Formula & Symmetry & System & experimental value & Method & Remark & Result \\
\hline
Ti₃Al₅ & Pmm2 & - & - & DFT-PBEsol & - & average DOS within approximately ±0.2 eV of the Fermi level 0.892 states/eV per atom \\
IrPt & I4₁/amd & - & - & hybrid DFT (HSE06) & - & average DOS within approximately ±0.2 eV of the Fermi level 0.809 states/eV per atom; average vF 5.696 10⁵ m/s \\
BaScIn₂ & P4/mmm & - & - & OFR2 & - & average DOS within approximately ±0.2 eV of the Fermi level 0.766 states/eV per atom; average vF 3.989 10⁵ m/s \\
MnGaGe & P4/nmm & - & ordered moment = 1.66 μB (Cu2Sb type, for Mn, M(I) site) & DFT (LDA) & - & average DOS within approximately ±0.2 eV of the Fermi level 0.718 states/eV per atom; spin polarization near EF -16.86 %; largest local spin magnetic moment μ_spin 2.105 Bohr magnetons \\
rock-salt HfN & Fm3̄m & - & HfN (Fm-3m): plasma energy = 8.01 eV (film, 295 K, Drude-Lorentz fit to published optical spectra) & optB86b-vdW & - & average DOS within approximately ±0.2 eV of the Fermi level 0.305 states/eV per atom; average vF 10.84 10⁵ m/s; isotropically averaged Drude plasma energy 9.223 eV; ⟨ρλ⟩ (orientational average) 6.522 10⁻¹⁶ Ω m² \\
Ti₄Ru₃Ag & Pmmm & in the Ti₄Ru₃Cu lattice & - & hybrid DFT (HSE06) & - & average DOS within approximately ±0.2 eV of the Fermi level 0.493 states/eV per atom \\
AlB2-type ZrB₂ & - & under +3% shear between [0001] and [11̄00] & - & hybrid DFT (HSE06) & - & average DOS within approximately ±0.2 eV of the Fermi level 0.083 states/eV per atom; elastic strain energy 7.885 meV per atom; shear stress 8.278 GPa \\
TiTa₂Mo & F4̄3m & in the TiV₂Mo lattice & - & DFT-PBEsol & - & average DOS within approximately ±0.2 eV of the Fermi level 1.153 states/eV per atom; average vF 5.598 10⁵ m/s; isotropically averaged Drude plasma energy 8.942 eV; ⟨ρλ⟩ (orientational average) 4.049 10⁻¹⁶ Ω m² \\
BaCuAs₂ & Cmcm & in the BaPdAs₂ lattice & - & DFT (r2SCAN) & - & average DOS within approximately ±0.2 eV of the Fermi level 0.316 states/eV per atom \\
TiNbP2 & R3m & - & - & SCAN & - & average DOS within approximately ±0.2 eV of the Fermi level 0.614 states/eV per atom; average vF 3.689 10⁵ m/s \\
La₃In₂ & Immm & (010) in-plane biaxial strain of -3.6%, no out-of-plane cell relaxation & - & rMS-RPBEl & - & average DOS within approximately ±0.2 eV of the Fermi level 0.761 states/eV per atom \\
ordered Ge₁.₅Si₁.₅C & R3m & - & - & hybrid DFT (HSE06) & - & average DOS within approximately ±0.2 eV of the Fermi level 0.100 states/eV per atom \\
Ba₂Rh₂Zn & R3̄m & - & - & hybrid DFT (HSE06) & doubtful & average DOS within approximately ±0.2 eV of the Fermi level 0.437 states/eV per atom \\
ordered CuS₀.₅Te₀.₅ & I4̄2d & - & - & SCAN & - & average DOS within approximately ±0.2 eV of the Fermi level 0.646 states/eV per atom \\
TiNiSi₄ & P4/mmm & (100)-plane biaxial strain: -0.8% & - & SCAN+rVV10 & - & average DOS within approximately ±0.2 eV of the Fermi level 0.347 states/eV per atom; elastic strain energy 1.498 meV per atom; mean in-plane stress σ∥ (positive = tensile) -2.537 GPa \\
Ba₃AlO & Pm3̄m & in the Ca₃AlO lattice & - & LAK & - & average DOS within approximately ±0.2 eV of the Fermi level 0.706 states/eV per atom \\
MgPd₅Se & P4/mmm & in the MgPd₅Te lattice & - & DFT (r2SCAN) & - & average DOS within approximately ±0.2 eV of the Fermi level 0.326 states/eV per atom \\
WSi & P4/nmm & - & - & LAK & - & average DOS within approximately ±0.2 eV of the Fermi level 0.220 states/eV per atom; average vF 5.255 10⁵ m/s \\
ZrCu2Sn & P63/mmc & - & - & WC & - & average DOS within approximately ±0.2 eV of the Fermi level 0.252 states/eV per atom \\
Pt₂Cd₂SSe₃ & R3m & - & - & TASK & - & average DOS within approximately ±0.2 eV of the Fermi level 0.305 states/eV per atom \\
Ta₂CoAl₃ & R3̄m & - & - & TM & - & average DOS within approximately ±0.2 eV of the Fermi level 0.779 states/eV per atom \\
Fe₃Ge & Pm3̄m & under uniaxial strain of -3% in the [111] direction, other dimensions fixed & unstrained Fe3Ge (Pm-3m): ordered moment = 2.2 μB (for Fe, magnetization and Mossbauer spectroscopy) & BEEF-vdW & - & average DOS within approximately ±0.2 eV of the Fermi level 0.762 states/eV per atom; average vF 2.546 10⁵ m/s; spin polarization near EF -50.99 %; largest local spin magnetic moment μ_spin 2.188 Bohr magnetons; longitudinal stress in uniaxial tension (+) or compression (−) -10.19 GPa \\
RuPdSi₂ & Fm3̄m & in the RuPdGa₂ lattice & - & DFT (r2SCAN) & - & average DOS within approximately ±0.2 eV of the Fermi level 0.903 states/eV per atom; average vF 3.920 10⁵ m/s; isotropically averaged Drude plasma energy 6.662 eV; ⟨ρλ⟩ (orientational average) 6.955 10⁻¹⁶ Ω m² \\
CoCuAl₂ & Fm3̄m & - & - & hybrid DFT (HSE06) & - & average DOS within approximately ±0.2 eV of the Fermi level 0.377 states/eV per atom; average vF 7.528 10⁵ m/s; Voigt–Reuss–Hill shear modulus 66.91 GPa; polycrystalline Young's modulus (Hill) 176.2 GPa; elastic modulus C11 198.1 GPa; elastic modulus C12 141.7 GPa \\
YOsGe₃ & I4mm & - & - & OFR2 & - & average DOS within approximately ±0.2 eV of the Fermi level 0.353 states/eV per atom \\
Ti₂InB₆ & R3̄m & - & - & vdW-DF-cx & - & average DOS within approximately ±0.2 eV of the Fermi level 0.210 states/eV per atom \\
InPbSb2 & R-3m & - & - & DFT-PBEsol & - & average DOS within approximately ±0.2 eV of the Fermi level 0.567 states/eV per atom; average vF 9.264 10⁵ m/s; Voigt–Reuss–Hill shear modulus 19.31 GPa; polycrystalline Young's modulus (Hill) 51.77 GPa; elastic modulus C11 80.18 GPa; elastic modulus C12 33.94 GPa \\
YCdGa & P63mc & at 4 GPa & - & LDA (VWN) & - & average DOS within approximately ±0.2 eV of the Fermi level 0.165 states/eV per atom \\
ZrMo₂C & Cmmm & in the ZrTa₂C lattice & - & hybrid DFT (HSE06) & - & average DOS within approximately ±0.2 eV of the Fermi level 0.680 states/eV per atom; average vF 3.572 10⁵ m/s \\
Ti₂AuNiAl₂ & P6̄m2 & - & - & DFT (LDA) & - & average DOS within approximately ±0.2 eV of the Fermi level 0.932 states/eV per atom \\
gamma-TiCu & P4/nmm & (110)-plane biaxial strain: -3% & - & r²SCAN-L & - & average DOS within approximately ±0.2 eV of the Fermi level 0.572 states/eV per atom; average vF 3.944 10⁵ m/s; elastic strain energy 25.68 meV per atom; mean in-plane stress σ∥ (positive = tensile) -9.916 GPa \\
CoRu7 & Fm-3m & - & - & DFT (r2SCAN) & - & average DOS within approximately ±0.2 eV of the Fermi level 0.951 states/eV per atom; Voigt–Reuss–Hill shear modulus 209.7 GPa; polycrystalline Young's modulus (Hill) 517.7 GPa; elastic modulus C11 526.7 GPa; elastic modulus C12 223.8 GPa; elastic modulus C44 260.8 GPa \\